Simulation summary

PBEsol predicts that Cu replacing Zn in SrAu2ZnSn in I-4m2, No. 119 (1 of 5 replaced) has a density of states within about 0.4 eV of the Fermi level of 0.451 states/eV per atom.
r2SCAN gives the (10-10) surface plane of YbAuSb in P63mc, No. 186 (4.0 Å thick film) (remark: doubtful: the average over energy may be far from the value at the Fermi level itself, and can even change the other way) a density of states within about 0.2 eV of the Fermi level of 1.065 states/eV per atom.
rVV10 gives a neutral Ar interstitial in CaGe2P2 in R-3m (35-atom cell) a density of states within about 0.4 eV of the Fermi level of 0.117 states/eV per atom.
PBEsol predicts that a neutral Hf vacancy in HfPd5Zn in P4/mmm, No. 123 (28 atoms per supercell) has a density of states within about 0.4 eV of the Fermi level of 0.781 states/eV per atom.
r2SCAN gives SiGe3C4 in Amm2, No. 38 a density of 5.059 g/cm³, a mean distance to the nearest neighbour of 1.922 Å, a lattice constant a of 3.186 Å, a lattice constant b of 7.853 Å, a lattice constant c of 7.714 Å and a mean distance from Si to its 4 nearest neighbours of 1.904 Å.
r²SCAN+D3(BJ) gives Se substituting for P (site 4 of 7) in Al6BP7 in R3m (1 in 21) (remark: doubtful) a net spin moment of the cell of 0.000 μB and a largest spin moment on one atom of 0.000 μB.
r²SCAN+rVV10 gives the (10-10) surface plane of MnAl5 in P-62m, No. 189 (8.1 Å thick film) a surface energy of 1.58 J/m².
rVV10 gives Fe replacing Se (site 1 of 2) in epsilon-indium monoselenide in P-6m2, No. 187 (Fe doping level: 25%) (remark: doubtful: the moment doesn't fit the electron count, so bands are partly filled on this k-mesh) a calculated gap between filled and empty levels of 0.000 eV.
PBEsol predicts that gadolinium cuprate in I4/mmm, No. 139 has a calculated band gap of 0.00 eV. Measurements on it find a band gap of 1.41 eV (powder, diffuse reflectance).
LDA predicts that I replacing Te (next to 1 Ag and 2 In) in AgIn5Te8 in P-42m, No. 111 (1 of 16 replaced) (remark: doubtful: it includes the strain energy of another functional's geometry) has a substitution energy of -0.26 eV.
HSE06 gives the (010) surface plane of Pb6S5Te in C2/m, No. 12 (12.8 Å thick film) a surface energy of 0.25 J/m².
PBEsol gives LaY3Po4 in Pm-3m, No. 221 a density of states within about 0.4 eV of the Fermi level of 0.718 states/eV per atom.